Computed values

Formula	Space group	Case	experiment	Method	Remark	Result
Mn2FeCo	I-4m2	(100) surface, 3.5 Å film	-	DFT (PBEsol)	-	spin polarisation near the Fermi level -13.21 %
PtHg	P4/mmm	-	volume = 16.88 Å³/atom (diffraction)	MACE-MPA-0 (machine-learned potential)	-	volume 18.1 Å³ per atom
calcium platinum germanide Ca2Pt2Ge	Fdd2, #43	-	-	HSE12s	-	calculated band gap 0.00 eV
Sr3Zn3Ga intermetallic	P-1, #2	-	-	r2SCAN meta-GGA	-	density of states within about 0.4 eV of the Fermi level 0.630 states/eV per atom
rubidium lithium chromium iodide Rb2LiCrI6	P-3m1, #164	(10-10) slab, 6.8 Å film	-	DFT-LDA	-	largest spin moment on one atom 2.948 μB
Rb3NiO2	P42/mnm	(100) surface, 12.5 Å film	-	r2SCAN meta-GGA	-	surface energy 0.45 J/m²
hafnium tantalum niobium carbide Hf3Ta4NbC8	Cm, #8	P-for-C substitution (site 2 of 8), 1 in 24	-	r2SCAN+D3(BJ)-ATM	-	density of states within about 0.4 eV of the Fermi level 0.272 states/eV per atom
Al4P3As	Amm2	neutral P vacancy (site 1 of 4), 32-atom cell, from the pure elements	-	PET-OMat-S+D3(BJ) (machine-learned potential)	-	formation energy 3.95 eV
In3Ga2P5	I-4m2	(100) surface, 6.0 Å film	-	r2SCAN meta-GGA	-	ionization energy 5.36 eV
Hf2Zr2Co2In5 intermetallic	P2/m, #10	-	-	rev-vdW-DF2	-	density of states within about 0.4 eV of the Fermi level 0.552 states/eV per atom
magnesium zinc oxide MgZnO2	P2/m, #10	N-for-O substitution (next to 4 Mg and 2 Zn), 1 in 16	Mg0.5Zn0.5O (alloy): band gap = 4.5 eV (film)	DFT (PBEsol)	-	calculated widest gap near the Fermi level 1.601 eV; calculated gap between filled and empty levels 0.000 eV
In5P2As3 (100)	I-4m2, #119	4.2 Å film	-	r2SCAN+D4	-	electron affinity 3.46 eV
CsNO2	P3121, #152	Ge-for-N substitution, 16.7% Ge	-	DFT (PBEsol)	-	net spin moment of the cell 1 μB; largest spin moment on one atom 0.197 μB
Ni3In	I4/mmm	-	Ni3In (P63/mmc): formation enthalpy = -46.93 kJ/mol (298.15 K, experimental value quoted from Schmid)	DFT (PBEsol)	-	formation energy -0.08 eV per atom
HfIrGa5	P4/mmm	neutral Hf interstitial, 28-atom cell	-	DFT (PBEsol)	-	density of states within about 0.4 eV of the Fermi level 0.360 states/eV per atom
Sc3NiZn2 intermetallic	P2/m, #10	-	-	r2SCAN+rVV10	-	density of states within about 0.4 eV of the Fermi level 0.660 states/eV per atom
Sc2ZrN3	P-3m1	Pb substituting for Zr, 1 in 4	-	PET-MAD-S 1.6 (machine-learned potential)	-	substitution energy 6.88 eV
lithium vanadium selenide LiVSe2	R3m, #160	-	-	r2SCAN meta-GGA	-	lattice constant a 3.419 Å; lattice constant c 20.10 Å
Ru2CoNi3Al6	P3m1	-	-	optB86b-vdW	-	density of states within about 0.4 eV of the Fermi level 0.496 states/eV per atom
Ni8AgCu4Sn3 intermetallic	Pmmm, #47	In-for-Sn substitution (site 1 of 2), 1 in 6	-	HSE06 hybrid DFT	-	density of states within about 0.4 eV of the Fermi level 0.276 states/eV per atom
CoNi2Zn intermetallic	I4/mmm, #139	(100) slab, 3.5 Å film	-	r2SCAN meta-GGA	-	surface energy 2.02 J/m²
CuHg2BSe2S2	P1, #1	-	-	HSE06 hybrid DFT	doubtful: it includes the strain energy of another functional's geometry	energy of mixing from CuHg2BS4 and CuHg2BSe4 in the I-4 structure 0.751 meV/atom
iron silicide Fe8Si	I4/mmm, #139	-	-	vdW-DF-cx	-	calculated band gap 0.00 eV
In6Se5S	P3m1	Zn substituting for In (site 2 of 6), 1 in 18	-	r2SCAN+D3(BJ)	-	calculated widest gap near the Fermi level 0.589 eV; calculated gap between filled and empty levels 0.000 eV
titanium palladium germanide TiPdGe	P-62m, #189	Cd-for-Ge substitution (next to 6 Pd and 3 Ti), 1 in 9	-	mBEEF	doubtful: the average over energy may be far from the value at the Fermi level itself, and can even change the other way	density of states within about 0.4 eV of the Fermi level 0.631 states/eV per atom
Sc6Ir5Pt	Cmmm	-	-	DFT-LDA	doubtful: it includes the strain energy of another functional's geometry	formation energy -1.08 eV per atom
Pt4Pd3Al intermetallic	C2/m, #12	Ga-for-Al substitution, 1 in 4	-	optB88-vdW	doubtful: it includes the strain energy of another functional's geometry	substitution energy 1.11 eV
Hf4ZrS4Se6	Cm, #8	atomically thin sheet, 1 layer	-	PET-OMat-S+D3(BJ) (machine-learned potential)	-	cleavage energy 0.41 J/m²
Sc9ZrIn2	P4/mmm	-	-	HSE06 hybrid DFT	-	elastic constant C33 89.90 GPa; elastic constant C44 47.87 GPa; Poisson's ratio (Hill average) 0.272
RuO2	C2/m	(110) surface, 9.0 Å film	-	MACE-MPA-0 (machine-learned potential)	-	surface energy 1.44 J/m²
Mo4S2Se5Te	P3m1, #156	neutral Mo antisite on the Se site (site 3 of 5), 36-atom cell	-	r2SCAN+rVV10	doubtful: the moment doesn't fit the electron count, so bands are partly filled on this k-mesh	net spin moment of the cell 1.512 μB; largest spin moment on one atom 1.216 μB
CsBH4	F-43m, #216	-	-	GW (G₀W₀@r2SCAN)	-	calculated band gap 8.78 eV